TM gives Ge2HgS2Te [P-3m1] a V/N of 21.6 Å^3/atom.
rev-vdW-DF2 gives Ga3B4N4P3 [R3m] a V/N of 11.4 Å^3/atom.
r2SCAN gives MgLaIrGe2 [C2] a V/N of 20.0 Å^3/atom.
PET-MAD-S 1.6+D3(BJ) (machine-learned potential) gives C10H8Br2Cl2N2Pt [P-1] a V/N of 12.8 Å^3/atom. In experiments on C10H8Br2Cl2N2Pt (P-1), the volume is 13.07 Å³/atom (150 K, diffraction).
HSE06 predicts that IrNiCu2 [C2/m] has a V/N of 12.1 Å^3/atom.
r2SCAN predicts that B1 cadmium oxide (+1% equibiaxial strain in (001)) has a V/N of 13.2 Å^3/atom. As measured, unstrained CdO (Fm-3m) has a volume of 12.95 Å³/atom (diffraction).
PET-OMat-S (machine-learned potential) predicts that MgIrSn2 [Cmcm] has a V/N of 20.9 Å^3/atom.
r2SCAN predicts that GaAsO4 [P21/c] has a V/N of 9.5 Å^3/atom. As measured, GaAsO4 (P3121) has a volume of 13.63 Å³/atom (293 K, diffraction).
r2SCAN predicts that Ba2SrFeSe6 [I4/m] has a V/N of 29.4 Å^3/atom.
r2SCAN gives titanium orthosilicate [I-4m2] a V/N of 10.0 Å^3/atom.
PET-OMat-S (machine-learned potential) gives CoNiGe2 [P2_1/m] a V/N of 13.1 Å^3/atom.
r²SCAN+SOC gives HfScIr2 [P4_2/mmc] (+3.6% [100] uniaxial strain) a V/N of 17.1 Å^3/atom.
Stillinger-Weber (force field) gives Cd3ZnS2Te2 [R3m] (-0.5% equibiaxial strain in (0001)) a V/N of 27.6 Å^3/atom.
rev-vdW-DF2 predicts that zirconium molybdate [C2/m] has a V/N of 15.1 Å^3/atom. As measured, ZrMo2O8 (C2/c) has a volume of 13.00 Å³/atom (diffraction).
PBEsol predicts that neptunium disilicide [C2/c] has a V/N of 17.6 Å^3/atom.
TPSS predicts that PtSi2 [Pnnm] has a V/N of 15.9 Å^3/atom.
r2SCAN predicts that Ta2MoOs [Fm-3m] has a V/N of 16.3 Å^3/atom.
PBEsol gives Mg3Cd3S4Se2 [P3m1] a V/N of 24.8 Å^3/atom.
HSE06+D3(BJ) gives C2F6Hg2O6S2 [P-1] (at a pressure of 1.5 GPa) a V/N of 13.8 Å^3/atom. Measurements on C2F6Hg2O6S2 (P-1) at ambient pressure find a volume of 15.53 Å³/atom (diffraction).
MACE-MPA-0 (machine-learned potential) predicts that HfZrRuCo [F-43m] has a V/N of 16.7 Å^3/atom.
r2SCAN gives IrTi7 [P2/m] a V/N of 16.4 Å^3/atom.
HSE06+D3(BJ) predicts that C5H4Br2OS2 [C2/c] has a V/N of 14.8 Å^3/atom. In the lab, C5H4Br2OS2 (C2/c) shows a volume of 15.00 Å³/atom (100 K, diffraction).
r2SCAN gives Zn2Co [C2/m] a V/N of 12.2 Å^3/atom.
r²SCAN+rVV10 gives CdBi2O4 [C2/m] a V/N of 15.4 Å^3/atom. Experimentally, CdBi2O4 (I41/amd) has a volume of 17.49 Å³/atom (293 K, diffraction).